- Rb₂LiIrI₄Br₂ (No. 12): PET-OMAD-S (machine-learned potential) mean atomic volume 34.4 Å³/atom
- α-stannous sulfide (No. 62), +3% biaxial strain in the (001) plane: LDA calculated band gap 0.48 eV; vs measured: unstrained SnS (Pnma): band gap = 1.01 eV (powder, diffuse reflectance spectroscopy)
- ordered PbS₀.₂₅Te₀.₇₅ (No. 12): r²SCAN+SOC E_form -0.43 eV per atom
- HfSeH₂ (No. 31), +2% uniaxial strain along [100]: LDA N(E) within ~0.2 eV of EF 0.009 states/eV per atom